DFT results

marcasite FeTe2 (Pnnm), (010) surface, 12.3 Å film by PW91 (remark: doubtful) → density of states within about 0.2 eV of the Fermi energy 0.653 states/eV per atom
RuCuAl (F-43m), (110) surface, 4.0 Å film by GGA-PBEsol → surface energy 1.45 J m⁻²
TiSnSe<sub>4</sub> (No. 10) by PBE+D3(BJ) → cell length a 5.842 Å, lattice parameter b 3.637 Å, lattice constant c 6.580 Å, density 5.731 g cm⁻³, mean NN distance 2.596 Å, angle β between the conventional lattice vectors a and c 90.27 degrees
ordered Sc<sub>0.6</sub>Ga<sub>0.4</sub>N (No. 166) by DFT-LDA → highest Γ-point phonon frequency of the simulation cell 681.2 cm-1
Si2N2O (Cmc21) by HSE06@PBE → calculated band gap 6.40 eV
ordered Ba<sub>0.5</sub>Sr<sub>0.5</sub>Si<sub>2</sub> (No. 20) by GGA-PBE → density 3.803 g cm⁻³, mean NN distance 2.714 Å, cell length a 9.376 Å, lattice parameter b 9.456 Å, lattice constant c 6.645 Å, average distance between Ba and its 8 nearest neighbours 3.377 Å
(110) beta-HgS surface (No. 216), film 4.2 angstroms in thickness by PBEsol+D3(BJ) → calculated lowest direct bandgap 1.573 eV [experimental value: HgS (F-43m): optical gap 0.54 eV (film, absorption edge from transmission and reflection)]
WMo<sub>2</sub> (No. 69) by GGA-PBE → density of states within about 0.2 eV of the Fermi energy 0.543 states/eV per atom, average Fermi velocity 7.820 10⁵ m/s
sylvite (KCl), (001) surface plane, film 18.7 angstroms in thickness by DFT-LDA → E<sub>vac</sub> − E<sub>VBM</sub> 6.43 eV [experimental value: KCl (Fm-3m): ionisation energy 8.72 eV (photoelectric threshold)]
Zr2Ta3C5 (C2/m), Pb substituting for Ta (site 1 of 2), 16.7% Pb by GGA-PBEsol → density of states within about 0.4 eV of the Fermi energy 0.282 states/eV per atom
WMoSeTe3 (C2/m) by PW91 (remark: doubtful) → electron effective mass m* 0.56 mₑ
ordered Sn<sub>0.5</sub>Ge<sub>0.5</sub>O<sub>2</sub> (No. 13), Cl<sub>O</sub> (next to 1 Ge and 2 Sn), site fraction 1/16 by MACE-MPA-0+D3(BJ) (machine-learned potential) → energy of substitution 3.41 eV
(0001) rhombohedral Bi surface, film 7.8 angstroms in thickness by DFT-LDA → density of states within about 0.2 eV of the Fermi energy 0.146 states/eV per atom
WSeS (No. 8) by r2SCAN+rVV10 → calculated band gap 0.97 eV [experimental value: WSeS (P3m1): optical gap 1.9 eV (film, 1 layer, 0 K, photoluminescence)]
ordered CdS<sub>0.5</sub>Se<sub>0.5</sub> (No. 160) by r²SCAN → formation energy -0.77 eV/atom
IrPtSi<sub>2</sub> (No. 31) by PET-MAD-S 1.6 (machine-learned potential) → shear modulus (VRH average) 101.7 GPa, modulus of elasticity (Hill average) 256.9 GPa